Fe5CoNi6 (Cmmm, no. 65) by EAM (force field) (remark: without LO-TO splitting) => highest zone-center phonon frequency 303 cm-1
AuCu5 (Pmmn, no. 59), -1.5% uniaxial strain along [001] by r2SCAN => lattice constant a 3.665 Å, lattice constant b 7.892 Å, lattice constant c 5.185 Å, density 11.40 g/cm³, mean distance to the nearest neighbour 2.528 Å, shortest distance from Au to its first shell of neighbours 2.578 Å
Au2AgCu2In (P-6m2, no. 187) by AM05 (remark: doubtful: it includes the strain energy of another functional's geometry) => formation energy 0.00 eV/atom
Ga2NP (Pmn2_1, no. 31) by WC => volume 15.7 Å³/atom
C28H20F4N6 (P2_1/m, no. 11), at 3 GPa by LDA (remark: doubtful: the gap is so narrow that the bands may be crossed or inverted) => calculated smallest direct gap 0.108 eV; vs experimental value: C28H20F4N6 (P21/m) at ambient pressure: optical gap 0.81 eV (optical charge-transfer band)
CoNi3 (P-6m2) by LDA => net magnetic moment 0.86 μB/atom; vs experimental value: CoNi3 (Fm-3m): saturation moment per atom 0.9 μB (extrapolated to 0 K and infinite field, magnetic induction)
BaHgIn (C2/m, no. 12), on the lattice of BaZnIn by r2SCAN => mean distance to the nearest neighbour 3.067 Å, mean distance from the Hg site to its 4 nearest neighbours 2.990 Å
TiTa4W5 (P4/mmm, no. 123) by r2SCAN => density of states within about 0.2 eV of the Fermi level 0.901 states/eV per atom
cubic PbVO3 (Pm-3m), on the lattice of BaVO3 by PBEsol (remark: doubtful) => reflectance at 589 nm 23.87 %, refractive index at 589 nm 2.893, extinction coefficient at 589 nm 0.212, refractive index at 193 nm 2.455, extinction coefficient at 193 nm 1.744
ordered Cd0.4Zn0.6Se (I-4m2, no. 119), +1.2% biaxial strain in the (001) plane by RS-DDH => calculated smallest direct gap 1.885 eV
LuScO3 (R3c) by r2SCAN => bulk modulus 171 GPa
CsRbHgTe (P4_222, no. 93) by r2SCAN => formation energy -0.92 eV/atom
Cd3S2Te (Cm, no. 8), P1 order by PBEsol (remark: doubtful: it relaxed to a cell whose proportions differ from the given one's by over 8%) => volume 27.7 Å³/atom
Ag3Au3Sn2 (R3m, no. 160) by LDA (remark: doubtful: it includes the strain energy of another functional's geometry) => formation energy -0.03 eV/atom
In2Ge (Fm-3m) by LDA => mean Fermi velocity 8.644 10⁵ m/s
KLiAgF6 (P-31c, no. 163) by PET-MAD-S 1.6 (machine-learned potential) => volume 15.5 Å³/atom
C14H12Ag2F6N4O4 (P-1, no. 2) by r2SCAN+D3(BJ) (remark: doubtful) => mean electron effective mass 4.27 m_e
RbMg3CdP3 (Pmm2) by mBEEF => calculated smallest direct gap 2.061 eV
Hf3NbO8 (P-4m2, no. 115), -1.5% biaxial strain in the (001) plane by r2SCAN => mean in-plane stress, positive in tension -9.894 GPa
TaMo3Se8 (Imm2) by r2SCAN (remark: doubtful: it includes the strain energy of another functional's geometry) => formation energy -0.78 eV/atom
KLiZnS2 (I-4m2, no. 119), on the lattice of RbLiZnS2 by PET-MAD-S 1.6 (machine-learned potential) => bulk modulus 25 GPa
SrTiH4 (R-3m) by vdW-DF3-opt2 => density of states within about 0.2 eV of the Fermi level 0.363 states/eV per atom
Ag3NbSeTe3 (Ima2, no. 46) by PBEsol => energy relative to the R3m order 2.773 meV/atom
TaIrCu4 (F-43m, no. 216) by optB88-vdW => volume 12.8 Å³/atom